Computed values

Task: estimate the r²SCAN+rVV10 result for KCoSe$_2$ (space group I-42d, #122).
Answer: maximum local magnetic moment 1.76 μB, μ$_{0M}$ 0.00 T, Fermi-level spin polarization magnitude 0.0 % and min(E$_{non}$-FM) − E$_{FM}$ -109 meV per magnetic atom

Q: What does DFT-r2SCAN give for half-Heusler GdPtBi?
A: The magnetic moment per atom is 0.00 μB/atom.
Measurements on it find a saturation moment per atom of 2.167 μB (single crystal, in a saturating field, 1.4 K, high-field magnetisation).

Q: What does DFT-r2SCAN give for wurtzite-derived Mg$_2$SbN$_3$ (space group Cmc2$_1$, #36)?
A: The ρ is 4.35 g cm⁻³, the formation energy with respect to competing phases is -14 meV per atom and the cohesive energy per atom is 3.92 eV/atom.

Q: What does DFT-r2SCAN give for Li7RuO6 (space group R3)?
A: The magnetic moment per atom is 0.00 μB/atom.

Q: What does r²SCAN+U give for Cs$_4$NiO$_2$Br$_3$ (space group P-1, #2)?
A: The ρ is 3.84 g cm⁻³.

Task: estimate the DFT-HSE06 result for Lu$_3$ScO$_6$ (space group R-3, #148).
Answer: V/N 13.4 Å³ per atom

Q: What does DFT-r2SCAN give for Sr2RuVO6 (space group Fm-3m)?
A: The ρ is 6.03 g cm⁻³, the formation energy with respect to competing phases is 63 meV per atom, the cohesive energy per atom is 5.73 eV/atom and the DOS at E$_F$ is 0.22 per eV per atom.

Task: estimate the r²SCAN+rVV10 result for K2TcCl6 (space group P21/c).
Answer: enthalpy of formation -1.71 eV/atom

Task: estimate the r²SCAN+U result for CsFeF4 (space group P4/mmm).
Answer: V/N 16.9 Å³ per atom

Task: estimate the the learned potential PET-OMATPES, at its own relaxed structure and not DFT's result for AlCrO$_4$ (space group Cmmm, #65).
Answer: mean atomic volume of the MLFF-optimized structure 9.09 Å³ per atom, E$_f$ (MLIP energies, MLIP-relaxed geometries) -2.422 eV/atom and energy relative to competing phases from a machine-learning potential at its own optimized geometries 78 meV per atom

Task: estimate the DFT-HSE06 result for K$_3$Sn$_5$Cl$_3$F$_{10}$ (space group Cmcm, #63).
Answer: calculated band-gap energy 3.99 eV

Task: estimate the DFT-PBE result for CsAlF$_4$ (cesium tetrafluoroaluminate) (space group P4/nbm, #125).
Answer: V/N 21.6 Å³ per atom
When CsAlF4 (P-62m) is measured, the volume is 16.12 Å³/atom (diffraction).

Task: estimate the r²SCANh result for CoF3 (space group C2221).
Answer: magnetic moment per atom 0.00 μB/atom

Q: What does DFT-HSE06 give for alpha-manganese monosulfide (space group Fm-3m, #225)?
A: The calculated band-gap energy is 2.87 eV.

Q: What does HSE06+D3 give for cubic cobalt monoxide (space group Fm-3m, #225)?
A: The maximum local magnetic moment is 2.65 μB and the μ$_{0M}$ is 1.81 T.
Experiment gives it an ordered moment of 3.98 μB (for Co, at a low temperature).

Task: estimate the DFT-r2SCAN result for CaGdCoO$_4$ (space group I4mm, #107).
Answer: enthalpy of formation -2.71 eV/atom

Task: estimate the DFT-r2SCAN result for TiS (space group P63/mmc).
Answer: V/N 14.9 Å³ per atom
Measurements on it find a volume of 15.18 Å³/atom (diffraction).

Q: What does DFT-r2SCAN give for Na$_3$ReN$_3$ (space group Cmcm, #63)?
A: The V/N is 15.2 Å³ per atom.

Task: estimate the DFT-PBE result for GdRh$_3$B (space group Pm-3m, #221).
Answer: magnetic moment per atom 0.00 μB/atom
Measurements on it find a saturation moment per atom of 1.374 μB (cubic perovskite, ceramic, 2 K, isothermal magnetisation).

Q: What does DFT-PBE give for Li$_2$V$_5$F$_{12}$ (space group R-3, #148)?
A: The ρ is 3.64 g cm⁻³ and the cohesive energy per atom is 4.86 eV/atom.

Task: estimate the DFT-HSE06 result for K3Ba3Bi2Sb (space group P-62m).
Answer: calculated band-gap energy 0.91 eV

Task: estimate the r²SCAN+U result for NaFeI2F2 (space group I4122).
Answer: maximum altermagnetic spin splitting 0.63 eV, mean altermagnetic band splitting 0.062 eV and energy by which the lowest altermagnetic ordering is favored over its best non-AM competitor 2.5 meV per magnetic atom

Q: What does r²SCAN+rVV10 give for Tl2HgSiSe4 (space group I-42m)?
A: The calculated band-gap energy is 1.11 eV.

Task: estimate the r²SCAN+rVV10 result for NaO3 (space group Imm2).
Answer: ρ 2.33 g cm⁻³, formation energy with respect to competing phases 29 meV per atom and cohesive energy per atom 3.08 eV/atom

Task: estimate the r²SCAN+rVV10 result for MnTi2S6 (space group P-3m1) (remark: the magnetic order is undecided).
Answer: magnetic moment per atom 0.33 μB/atom

Q: What does DFT-r2SCAN give for AgRhTiS$_4$ (space group Imma, #74)?
A: The V/N is 19.0 Å³ per atom.

Task: estimate the DFT-r2SCAN result for ordered Zr$_{0.5}$Ti$_{0.5}$O$_2$ (space group I-4m2, #119).
Answer: magnetic moment per atom 0.00 μB/atom

Task: estimate the derived from G0W0 from HSE06 result for antifluorite rubidium telluride (space group Fm-3m, #225) (start: HSE06).
Answer: G0W0 correction to the HSE06 band gap 1.21 eV

Task: estimate the DFT-r2SCAN result for RbGaSi3As4 (space group Cm).
Answer: ρ 3.64 g cm⁻³ and cohesive energy per atom 3.54 eV/atom

Task: estimate the r²SCAN+U+rVV10 result for RbMnWBr$_6$ (space group Pmma, #51).
Answer: magnetic moment per atom 0.89 μB/atom

Q: What does DFT-PBE give for CoBe$_4$B (space group F-43m, #216)?
A: The V/N is 7.5 Å³ per atom.

Q: What does DFT-r2SCAN give for Pb$_2$HgO$_2$I$_2$ (space group C2/m, #12)?
A: The O p-orbital contribution to the top of the valence band is 16 %.